Calculated properties

Calculations on BiAsOS2 (space group P4/nmm) with BEEF-vdW yield a formation enthalpy of -0.57 eV atom⁻¹.
With BEEF-vdW, we obtain for the V-Sn compound VSn2 (space group Fddd, orthorhombic) a formation enthalpy of -0.01 eV atom⁻¹.
With PET-OMat-S (machine-learned potential), we obtain for tin cadmium telluride (SnCdTe2) (space group R3m, rhombohedral) a formation enthalpy of -0.26 eV atom⁻¹.
With DFT-r2SCAN, we obtain for Ta6SiC2 (space group P-6, hexagonal) a formation enthalpy of -0.21 eV atom⁻¹.
With rSCAN, we obtain for the Ru-Mo compound RuMo3 (space group P21/m, monoclinic) (remark: doubtful: it includes the strain energy of another functional's geometry) a formation enthalpy of 0.24 eV atom⁻¹.
Experiment gives Pd3In (I4/mmm) a formation enthalpy of -212.6 kJ/mol (powder, 320 K, liquid-tin solution calorimetry). With RPA@r2SCAN, we obtain for the Pd-In compound Pd3In (space group Fm-3m, cubic) a formation enthalpy of -0.51 eV atom⁻¹.
With DFT-PBEsol, we obtain for SrPbGe2O6 (space group Fm-3m) a formation enthalpy of -1.88 eV atom⁻¹.
With DFT-PBEsol, we obtain for tin manganese fluoride (SnMn2F6) (space group P-31m, trigonal) a formation enthalpy of -2.24 eV atom⁻¹.
With DFT-HSE06, we obtain for cobalt lithium gallium germanide (Co4LiGaGe2) (space group P4/mmm, tetragonal) (remark: doubtful: it includes the strain energy of another functional's geometry) a formation enthalpy of -0.01 eV atom⁻¹.
Calculations on iron iridium copper germanide (Fe4IrCuGe2) (space group P-4m2, tetragonal) with MACE-MPA-0 (machine-learned potential) yield a formation enthalpy of 0.00 eV atom⁻¹.
With r2SCAN+rVV10, we obtain for the Ca-Ni-Cu-Ga compound Ca2NiCu3Ga4 (space group P-4m2, tetragonal) a formation enthalpy of -0.36 eV atom⁻¹.
With vdW-DF-cx, we obtain for the Sc-Pt-Cu-Ga compound Sc4PtCu2Ga (space group R-3m, rhombohedral) (remark: doubtful: it includes the strain energy of another functional's geometry) a formation enthalpy of -0.65 eV atom⁻¹.
With PET-OMat-S (machine-learned potential), we obtain for Mn2FePt2CoAl2 (space group P-4m2, tetragonal) a formation enthalpy of -0.51 eV atom⁻¹.
With DFT-HSE06, we obtain for BaRh3Cu2 (space group P6/mmm) a formation enthalpy of -0.04 eV atom⁻¹.
Calculations on iron aluminum germanide (Fe3AlGe2) (space group P6/mmm, hexagonal) with DFT (LDA) (remark: doubtful: it includes the strain energy of another functional's geometry) yield a formation enthalpy of -0.25 eV atom⁻¹.
Calculations on ZrV2N (space group Cmmm) with PET-OMAD-S (machine-learned potential) yield a formation enthalpy of -0.87 eV atom⁻¹.